Simulation summary

Cr4 La3 O12 Sr1 (space group Cm, monoclinic) by r2SCAN meta-GGA -> mean atomic volume 12 A^3/atom
CsNi2SiAsO7 (space group R-3) by r2SCAN+U+rVV10 -> mean atomic volume 13 A^3/atom
MgPd2Cu (space group P4/mmm) by r2SCAN meta-GGA -> mean atomic volume 14 A^3/atom
ordered Li₂MgHf₀.₅Zr₁.₅N₄ (space group R-3m, rhombohedral) by r2SCAN meta-GGA -> mean atomic volume 11 A^3/atom
Bi29 In31 O1 (space group Cm, monoclinic) by r2SCAN meta-GGA -> mean atomic volume 31 A^3/atom
LaAcN2 (space group Pmn21) by r2SCAN+rVV10 -> mean atomic volume 20 A^3/atom
Fe1 Li1 O4 V1 (space group P4₃22, tetragonal) by r2SCAN+U -> mean atomic volume 10 A^3/atom
O2 Sc1 Tl1 (space group R-3m, rhombohedral) by r2SCAN+rVV10 -> mean atomic volume 14 A^3/atom
Zr3Ta8C7 (space group P-3m1) by r2SCAN meta-GGA -> mean atomic volume 14 A^3/atom
O24 S2 Se4 Sn3 (space group P-3, trigonal) by r2SCAN+rVV10 -> mean atomic volume 13 A^3/atom
Si24O48(O2) (space group R3m) by r2SCAN meta-GGA -> mean atomic volume 23 A^3/atom
GaGeH₃CO₃ (space group R-3, rhombohedral) by r2SCAN+D4 -> mean atomic volume 12 A^3/atom
Ga1 H2 O5 V1 (space group P-1, triclinic) by r2SCAN+rVV10 -> mean atomic volume 11 A^3/atom
Br4 Sb2 Se1 (space group P1, triclinic) by r2SCAN+rVV10 -> mean atomic volume 32 A^3/atom
Se5 Sn2 Sr1 (space group Pbam, orthorhombic) by r2SCAN+rVV10 -> mean atomic volume 28 A^3/atom
Cu1 Li1 O2 (space group P2₁/m, monoclinic) by r2SCAN+U+rVV10 -> mean atomic volume 10 A^3/atom
NbSb2 (space group C2/m) by DFT (PBEsol) -> mean atomic volume 22 A^3/atom [experiment: volume = 22.35 Å³/atom (diffraction)]
CaNiP2O7 (space group P-1) by r2SCAN+U -> mean atomic volume 11 A^3/atom [experiment: volume = 11.32 Å³/atom (diffraction)]
I2 Te1 Zr2 (space group R3m, rhombohedral) by rev-vdW-DF2 -> mean atomic volume 28 A^3/atom
Be1 O3 Si1 (space group Cc, monoclinic) by r2SCAN meta-GGA -> mean atomic volume 11 A^3/atom
Ni1 Pd2 Ti1 (space group P6₃/mmc, hexagonal) by r2SCAN meta-GGA -> mean atomic volume 14 A^3/atom
GeS (space group P21/m) by r2SCAN+rVV10 -> mean atomic volume 21 A^3/atom [experiment: GeS (Pnma): volume = 20.48 Å³/atom (diffraction)]
TaW17MoS35 (space group Cm) by r2SCAN+rVV10 -> mean atomic volume 18 A^3/atom
Cd1 Ga2 S4 (space group C2, monoclinic) by HSEsol -> mean atomic volume 22 A^3/atom [experiment: Cd1 Ga2 S4 (I-4): volume = 22.37 Å³/atom (diffraction)]
Mg3WN4 (space group P-43m) by r2SCAN+rVV10 -> mean atomic volume 13 A^3/atom
Co1 Ir3 Mo4 (space group Pmm2, orthorhombic) by r2SCAN meta-GGA -> mean atomic volume 14 A^3/atom
PbAc2Sc2S7 (space group Cmc21) by r2SCAN+rVV10 -> mean atomic volume 25 A^3/atom
Ba2 Sn1 Te4 (space group Ama2, orthorhombic) by r2SCAN+rVV10 -> mean atomic volume 40 A^3/atom
Cu5Al5GeO12 (space group Pm) by r2SCAN+U -> mean atomic volume 10 A^3/atom
Ni2 P31 Si17 Zn14 (space group P2, monoclinic) by r2SCAN meta-GGA -> mean atomic volume 19 A^3/atom
Ta4V3B4C4 (space group Immm) by DFT (PBEsol) -> mean atomic volume 10 A^3/atom
Al2 Cu3 La1 (space group Cmmm, orthorhombic) by r2SCAN meta-GGA -> mean atomic volume 17 A^3/atom